Calculated properties

At the PBE level, trigonal ScLuO₃ (P3m1, #156) (at 10 GPa) shows a volume of 11.7 Å³/atom.

At the PBEsol level, tetragonal LiLaZn₄Ge₄ (P4mm, #99) (+1.5% uniaxial strain along [110]) shows a volume of 18.9 Å³/atom.

At the r2SCAN level, HfMoCN (R3m) shows a volume of 11.1 Å³/atom.

At the r2SCAN+D3(BJ) level, trigonal Nb₃ReS₄Se₄ (P3m1, #156) (+1% biaxial strain in the (0001) plane) shows a volume of 20.6 Å³/atom.

At the PBEsol level, NaGaTe2 (I4/mcm) shows a volume of 27.6 Å³/atom.

At the r2SCAN level, cubic MgCNi₃ (Pm-3m, #221) shows a volume of 10.8 Å³/atom.

At the PBE level, HfZrS4 (P-4m2) shows a volume of 20.6 Å³/atom.

According to PET-MAD-S 1.6 (machine-learned potential), trigonal BeZnO₂ (P3m1, #156) (-1.5% biaxial strain in the (0001) plane) has a volume of 9.0 Å³/atom.

According to PBE+D3(BJ), monoclinic Hf₂SSeTe₂ (Cm, #8) has a volume of 26.2 Å³/atom.

According to r2SCAN, Ga4Al3As7 (Cm) (Cm order with 43% unlike pairs) has a volume of 22.8 Å³/atom.

According to PBEsol+D3, wurtzite MgTe (P63mc) has a volume of 32.9 Å³/atom. In experiments on it, the volume is 33.00 Å³/atom (diffraction).

According to MACE-MPA-0 (machine-learned potential), monoclinic Mn₃Co₂Ni₇ (P2/m, #10) has a volume of 11.4 Å³/atom.

According to PET-OMat-S (machine-learned potential), HfMn6Sn6 (P6/mmm) (-1.5% uniaxial strain along [0001]) has a volume of 17.3 Å³/atom.

At the r2SCAN level, cubic perovskite PbHfO₃ shows a volume of 13.9 Å³/atom. Experiment gives PbHfO3 (Pbam) a volume of 13.97 Å³/atom (diffraction).

At the PET-MAD-S 1.6+D3(BJ) (machine-learned potential) level, β-quartz GeO₂ shows a volume of 16.3 Å³/atom. Measurements on GeO2 (P42/mnm) find a volume of 9.22 Å³/atom (diffraction).

At the PBEsol level, Rb4Au7Sn2 (R-3m) shows a volume of 29.8 Å³/atom. In experiments on Rb4Au7Sn2 (R-3m), the volume is 29.88 Å³/atom (diffraction).

At the SevenNet-l3i5 (machine-learned potential) level, monoclinic GeC₅Si₂ (Cm, #8) shows a volume of 9.7 Å³/atom.

According to PBEsol, C15 LaAl₂ has a volume of 21.8 Å³/atom.

According to PBE, trigonal AlMoN₂ (P-3m1, #164) (at 1.5 GPa) has a volume of 9.3 Å³/atom.

At the PET-OMat-S (machine-learned potential) level, trigonal CoCu₅Sn₆ (P-3m1, #164) (+1% uniaxial strain along [1-100]) shows a volume of 19.0 Å³/atom.

At the PBEsol level, monoclinic HfTiC₂ (C2/m, #12) (+1.2% biaxial strain in the (100) plane) shows a volume of 11.3 Å³/atom.

According to PET-OMat-S (machine-learned potential), orthorhombic Fe₃Co₂Ni (Cmmm, #65) has a volume of 11.4 Å³/atom.

According to rev-vdW-DF2, hexagonal B₂NAs (P-6m2, #187) has a volume of 13.4 Å³/atom.

According to SevenNet-l3i5 (machine-learned potential), trigonal GaAlNAs (P3m1, #156) (-1% biaxial strain in the (0001) plane) has a volume of 16.7 Å³/atom.

According to PBEsol, cubic BaTiO₃ (Pm-3m, #221) (+2.4% biaxial strain in the (001) plane) has a volume of 13.0 Å³/atom. Measurements on unstrained BaTiO3 (Pm-3m) find a volume of 12.87 Å³/atom (diffraction).

At the r2SCAN+D3(BJ) level, rhombohedral LiAgCl₂ (R-3m, #166) shows a volume of 18.5 Å³/atom.

According to PBEsol, monoclinic Ga₅Al₃N₈ (Cm, #8) (+0.75% uniaxial strain along [001]) has a volume of 11.1 Å³/atom.

According to PBEsol, orthorhombic MgCdSe₂ (Aem2, #39) has a volume of 27.1 Å³/atom.

According to PBE, Zr6VTe2 (P-62m) has a volume of 21.8 Å³/atom.

According to vdW-DF-cx, monoclinic Li₅TaO₅ (C2/m, #12) (+0.75% uniaxial strain along [100]) has a volume of 10.0 Å³/atom.

According to MACE-MPA-0 (machine-learned potential), cubic K₂TeCl₆ has a volume of 31.5 Å³/atom. When it is measured, the volume is 28.96 Å³/atom (diffraction).

According to MACE-MPA-0 (machine-learned potential), cubic InGa₃Sb₄ (P-43m, #215) (-1.5% biaxial strain in the (111) plane) has a volume of 30.7 Å³/atom.